{"formula": "CuPt-ordered InP0.5As0.5", "case": "[0001] axis strained uniaxially by -0.5%", "xc": "GFN1-xTB (tight binding)", "strain energy [meV atom⁻¹]": 0.155, "applied uniaxial stress (σ > 0 for tension) [GPa]": -0.349}
{"formula": "ordered Mg0.875Zn0.125O", "sg": "P2/m", "case": "(010) plane strained biaxially by +3%, remaining dimensions unchanged", "xc": "PBE", "static k value": 15.9}
{"formula": "ordered Hf0.5Zr0.5O2", "sg": "P21", "case": "biaxial ε∥ = +1.2%, (010) plane", "xc": "PBEsol", "maximum first-shell O–neighbour separation r_max [Å]": 2.261, "strain along the (010) plane normal [%]": -1.008}
{"formula": "ordered AlP0.5As0.5", "sg": "R3m", "case": "biaxial ε∥ = +2.4%, (0001) plane", "xc": "PBE", "static k value": 11.3}
{"formula": "ZnTe", "sg": "F-43m", "case": "-3% uniaxial strain along [110]", "measured": "unstrained ZnTe (F-43m): volume = 28.08 Å³/atom (diffraction)", "xc": "PBE", "mean atomic volume [Å³ per atom]": 29.1}
{"formula": "calcium aluminum zirconium oxide (CaAl2ZrO6)", "sg": "R32", "xc": "PBEsol", "calculated bandgap energy [eV]": 3.63}
{"formula": "ordered Ta0.4Nb0.6P", "sg": "R-3m", "xc": "PET-OMAD-S (machine-learned potential)", "remark": "without LO-TO splitting", "top zone-centre optical mode [cm⁻¹]": 414}
{"formula": "cubic Cs3Sb", "sg": "Fm-3m", "case": "[110] axis strained uniaxially by +2.4%", "measured": "unstrained Cs3Sb (DO3, Fm-3m): band gap = 1.6 eV", "xc": "LDA", "calculated bandgap energy [eV]": 0.60}
{"formula": "silver indium gallium telluride (Ag2InGaTe4)", "sg": "Ama2", "case": "biaxial ε∥ = +2%, (001) plane", "xc": "PBE", "lattice constant a [Å]": 9.328, "lattice parameter b [Å]": 9.299, "unit cell dimension c [Å]": 12.56, "mass per unit volume [g/cc]": 5.551, "mean nearest-neighbour (NN) spacing [Å]": 2.737, "minimum first-shell coordination distance d_min of Te [Å]": 2.694}
{"formula": "ordered W0.25Mo0.75N", "sg": "C2/m", "xc": "PET-MAD-S 1.6 (machine-learned potential)", "mean atomic volume [Å³ per atom]": 10.0}
{"formula": "CdSiO3", "sg": "R32", "measured": "CdSiO3 (rhombic): density = 4.93 g/cm³", "xc": "PBE", "mass per unit volume [g/cc]": 5.923, "mean nearest-neighbour (NN) spacing [Å]": 1.913, "lattice constant a [Å]": 5.297, "unit cell dimension c [Å]": 13.05, "⟨d⟩ from the Si site to its 6 NNs [Å]": 1.855}
{"formula": "intermetallic Hf13Cr6Fe7", "sg": "R-3m", "xc": "PBE", "E_form [eV atom⁻¹]": -0.09}
{"formula": "intermetallic NiAg", "sg": "P-6m2", "xc": "r2SCAN", "remark": "doubtful: it includes the strain energy of another functional's geometry", "E_form [eV atom⁻¹]": 0.34}
{"formula": "GeO2", "sg": "I-4m2", "measured": "GeO2 (phase not stated): formation enthalpy = -538 kJ/mol (298 K)", "xc": "PBE", "E_form [eV atom⁻¹]": -1.56}
{"formula": "BiSbSeTe2", "sg": "C2/m", "case": "ordered C2/m structure with 56% unlike-atom pairs", "xc": "PBE+D3", "calculated bandgap energy [eV]": 0.00}
{"formula": "layered LiNiO2", "case": "biaxial ε∥ = +1.6%, (0001) plane", "xc": "PBEsol", "mean atomic volume [Å³ per atom]": 8.4}
{"formula": "calcium tungsten oxide (Ca3WO6)", "sg": "R-3", "case": "biaxial ε∥ = +1%, (0001) plane", "xc": "PBEsol", "strain energy [meV atom⁻¹]": 1.333, "mean biaxial stress (tension positive) [GPa]": 1.804}
{"formula": "Rb3Cl2Br", "sg": "P-3m1", "case": "on the lattice of Cs3Cl2Br", "xc": "PBE", "calculated bandgap energy [eV]": 3.97}
{"formula": "indium antimonide (InSb)", "sg": "Pmmn", "case": "(100) plane strained biaxially by +1%, remaining dimensions unchanged", "xc": "MACE-MPA-0 (machine-learned potential)", "strain energy [meV atom⁻¹]": 1.518, "mean biaxial stress (tension positive) [GPa]": 0.840}
{"formula": "InSbSTe2", "sg": "Pm", "xc": "MACE-MPA-0 (machine-learned potential)", "E_form [eV atom⁻¹]": -0.26}
{"formula": "PbSrHfSnO6", "sg": "Pmmm", "case": "pressure: 9 GPa", "xc": "MACE-MPA-0 (machine-learned potential)", "mean atomic volume [Å³ per atom]": 13.4}
{"formula": "ordered W0.25Mo0.75S2", "sg": "Cm", "case": "[010] axis strained uniaxially by +2%", "xc": "HSE06@PBE", "calculated bandgap energy [eV]": 1.28}
{"formula": "intermetallic ReZn", "sg": "Pm-3m", "case": "in the unit cell of MnZn", "xc": "PBE", "K0 [GPa]": 276}
{"formula": "AgAlSSe", "sg": "R3m", "case": "biaxial ε∥ = -3%, (0001) plane", "xc": "revPBE+D3(BJ)", "strain energy [meV atom⁻¹]": 7.512, "mean biaxial stress (tension positive) [GPa]": -1.794}
{"formula": "wurtzite AlP", "sg": "P63mc", "measured": "AlP (F-43m): Debye temperature = 687 K (300 K)", "xc": "r2SCAN", "transverse elastic wave velocity in the polycrystal [km s⁻¹]": 4.642, "elastic Debye temperature θD [K]": 561.8}
{"formula": "Cd6S5Se", "sg": "P3m1", "xc": "SevenNet-0 (machine-learned potential)", "mean atomic volume [Å³ per atom]": 26.9}
{"formula": "Ga2AlAs2Sb", "sg": "Imm2", "case": "[100] axis strained uniaxially by -2.25%", "xc": "HSE06@PBE", "calculated lowest direct band-gap energy E_dir [eV]": 1.006}
{"formula": "Al2NP", "sg": "R3m", "case": "-1.2% biaxial strain in the (0001) plane", "xc": "PBEsol", "strain energy [meV atom⁻¹]": 3.036, "mean biaxial stress (tension positive) [GPa]": -2.825}
{"formula": "ordered Cd0.2Mg0.8S", "sg": "R3m", "xc": "PBEsol", "E_form [eV atom⁻¹]": -1.25}
{"formula": "lead hafnium tin oxide (Pb2HfSnO6)", "sg": "P4/m", "case": "biaxial ε∥ = -1.5%, (001) plane", "xc": "SevenNet-0 (machine-learned potential)", "mean atomic volume [Å³ per atom]": 13.8}
{"formula": "rock-salt ScN", "measured": "Debye temperature = 721 K", "xc": "LDA", "longitudinal wave velocity of the polycrystalline aggregate [km s⁻¹]": 9.976, "transverse elastic wave velocity in the polycrystal [km s⁻¹]": 6.171, "elastic Debye temperature θD [K]": 914.6}
{"formula": "ordered Ti0.5Zr0.5O2", "sg": "R-3m", "case": "pressure: 10 GPa", "xc": "LAK", "harmonic average of the effective mass of holes over crystal directions [mₑ]": 0.739}